When trigonal Be4S5Se3Zn4 (No. 156) is calculated with PET-MAD-S 1.6 (machine-learned potential) (remark: without LO-TO splitting), the highest zone-center phonon frequency is 638 cm-1.
We ran N12 on orthorhombic Al3MoTi2 (No. 65) and found that its formation energy is -0.36 eV/atom.
We ran PET-OMat-S (machine-learned potential) on MgAl2Se4 (I-42m) (remark: without LO-TO splitting) and found that its highest zone-center phonon frequency is 404 cm-1.
We ran DFT-r2SCAN on tetragonal Ge2Si3Sn (No. 119) and found that its formation energy is 0.07 eV/atom.
When orthorhombic GaRuTi (No. 74) is calculated with DFT (LDA), the density of states within about 0.2 eV of the Fermi level is 1.128 states/eV per atom.
We ran rev-vdW-DF2 on tetragonal Co4LaLu3Si4 (No. 107) and found that its density of states within about 0.4 eV of the Fermi level is 0.691 states/eV per atom.
We ran DFT-HSE06 on monoclinic AuCuRb2Te2 (No. 12) and found that its computed smallest direct gap is 2.356 eV.
Experimentally, unstrained V2O5 (layered V2O5 (PDF 41-1426), Pmmn) has a highest zone-centre phonon of 996 cm⁻¹ (powder, operando Raman spectroscopy). When V2O5 (P-1) (-1% uniaxial strain along [100]) is calculated with HSE06+D3(BJ) (remark: without LO-TO splitting), the highest zone-center phonon frequency is 1096 cm-1.
Experimentally, unstrained O2Zr (P21/c) has a band gap of 5.5 eV. We ran ωB97X on ferroelectric orthorhombic O2Zr ([001], [010] shear strain component = +1.2%) and found that its computed band gap is 10.73 eV.
When orthorhombic AtH4N (No. 44) is calculated with PET-MAD-S 1.6 (machine-learned potential), the lowest optical phonon at the zone centre (negative if imaginary) is -83.24 cm⁻¹.
When PbCdS2 (Amm2) is calculated with DFT-HSE06, the computed band gap is 0.38 eV.
When trigonal AsClS (No. 156) is calculated with HSE06+D3(BJ), the mean electron effective mass is 0.46 m_e.
When cubic AsCsK2 (No. 225) is calculated with DFT-HSE06, the computed band gap is 1.56 eV.
When cubic Ca3O5Pb (No. 215) is calculated with DFT (LDA) (remark: without LO-TO splitting), the highest zone-center phonon frequency is 590 cm-1.
When tetragonal AgBr2Cs (No. 129) is calculated with PBEsol+D3(BJ), the computed band gap is 1.81 eV.
When monoclinic ordered SiSe0.5S1.5 (No. 5) is calculated with DFT-HSE06 (remark: doubtful: it includes the strain energy of another functional's geometry), the energy of mixing from SiS2 and SiSe2 in the I-42d structure is 5.309 meV/atom.
We ran HISS on gamma-CuTi and found that its computed band gap is 0.00 eV.
When monoclinic Br4Cl2HfNa2 (No. 12) is calculated with DD-r²SCANH, the computed smallest direct gap is 6.155 eV.
We ran DFT-HSE06 on tetragonal AlCaSr2 (No. 99) and found that its elastic constant C13 is 14.21 GPa, its elastic constant C33 is 26.44 GPa, its elastic constant C44 is 16.67 GPa, its Poisson's ratio (Hill average) is 0.224, its longitudinal speed of sound in a polycrystal is 3.848 km/s and its transverse speed of sound in a polycrystal is 2.294 km/s.
When cubic Rh3Ti (No. 221) (uniaxially strained by -1.5% along [001]) is calculated with DFT-HSE06 (remark: without LO-TO splitting), the highest zone-center phonon frequency is 239 cm-1.
We ran HSE03 on tetragonal Ga5IrLa (No. 123) and found that its bulk modulus is 91 GPa.
When monoclinic Ge2InKO6 (No. 15) is calculated with DFT-PBEsol, the volume is 13.4 Å³/atom.
When rhombohedral S3V2 (No. 167) (at a pressure of 2 GPa) is calculated with DFT-PBEsol, the computed band gap is 0.00 eV.
When rhombohedral BiCsTe2 (No. 166) is calculated with DFT-PBEsol, the shear modulus (Hill average) is 14.61 GPa, the Young's modulus (Hill average) is 37.16 GPa, the elastic constant C11 is 46.37 GPa, the elastic constant C12 is 12.69 GPa and the elastic constant C13 is 19.81 GPa.